PW91 predicts that diamond cubic tin (+0.75% biaxial strain in the (110) plane) has a volume of 37.2 Å³/atom. In the lab, unstrained Sn (Fd-3m) shows a volume of 34.19 Å³/atom (diffraction).
PBE+D3(BJ) gives LiIn (space group Pm-3m) a volume of 18.3 Å³/atom. As measured, LiIn (Fd-3m) has a volume of 19.53 Å³/atom (diffraction).
PW91 gives indium monotelluride (space group Fm-3m) (at 6 GPa) a volume of 27.6 Å³/atom. When InTe (Fm-3m) at ambient pressure is measured, the volume is 29.22 Å³/atom (diffraction).
PBE+U gives zinc-blende ZnTe (at 0.5 GPa) a volume of 28.9 Å³/atom. As measured, ZnTe (F-43m) at ambient pressure has a volume of 28.22 Å³/atom (diffraction).
PBEsol predicts that zinc-blende InSb (space group F-43m) (at 6 GPa) has a volume of 31.1 Å³/atom. When InSb (F-43m) at ambient pressure is measured, the volume is 33.98 Å³/atom (diffraction).
WC gives LiAlGeO4 (space group I-4) a volume of 12.3 Å³/atom. Experimentally, LiAlGeO4 (R-3) has a volume of 11.98 Å³/atom (diffraction).
PBEsol gives silver chloride (space group P63mc) a volume of 25.4 Å³/atom. In the lab, AgCl (Fm-3m) shows a volume of 21.33 Å³/atom (diffraction).
GFN1-xTB (tight binding) gives rock-salt titanium nitride (+2.4% uniaxial strain along [001]) a volume of 9.3 Å³/atom. As measured, unstrained TiN (Fm-3m) has a volume of 9.49 Å³/atom (diffraction).
optB88-vdW gives CaAl2Si2-type BaCd2As2 a volume of 28.8 Å³/atom.
PBEsol predicts that Ti2CuAg (space group P4/mmm) has a volume of 15.0 Å³/atom.
PET-OMat-S (machine-learned potential) gives ScAuGe (space group P63mc) a volume of 19.0 Å³/atom. In experiments on ScAuGe (P63mc), the volume is 18.34 Å³/atom (diffraction).
LDA predicts that HfZr2N3 (space group I4/mmm) has a volume of 11.5 Å³/atom.
optB86b-vdW gives cubic potassium fluorosilicate (space group Fm-3m) a volume of 14.3 Å³/atom. Experimentally, it has a volume of 14.99 Å³/atom (diffraction).
RPBE predicts that bismuth oxysulfide (space group P-3m1) has a volume of 19.4 Å³/atom.
rev-vdW-DF2 gives cuprite copper(I) oxide a volume of 13.2 Å³/atom. Experiment gives it a volume of 12.97 Å³/atom (diffraction).
vdW-DF gives CsCl-type CaTl (space group Pm-3m) a volume of 31.3 Å³/atom. In the lab, it shows a volume of 28.47 Å³/atom (diffraction).
LDA gives TiAlN2 (space group I-42d) a volume of 11.0 Å³/atom.
r2SCAN gives anti-CdI2-type tantalum hemicarbide (+2% uniaxial strain along [0001]) a volume of 14.0 Å³/atom. As measured, unstrained Ta2C (P-3m1) has a volume of 13.77 Å³/atom (293 K, diffraction).
PET-OMAD-S (machine-learned potential) predicts that rock-salt LiBr (space group Fm-3m) has a volume of 19.8 Å³/atom. Measurements on it find a volume of 20.81 Å³/atom (diffraction).
PET-MAD-S 1.6 (machine-learned potential) gives CaF2-type PtGa2 a volume of 17.5 Å³/atom. Experimentally, it has a volume of 17.21 Å³/atom (diffraction).
r2SCAN gives AgAl3 (space group I4/mmm) a volume of 16.5 Å³/atom.
PBEsol predicts that Na (space group Im-3m) (remark: doubtful) has a volume of 36.3 Å³/atom. Experimentally, it has a volume of 37.71 Å³/atom (5 K, diffraction).
LDA gives GaBP2 (space group P-4m2) a volume of 15.2 Å³/atom.
GFN1-xTB (tight binding) gives hexagonal indium nitride a volume of 17.4 Å³/atom. Measurements on it find a volume of 15.39 Å³/atom (diffraction).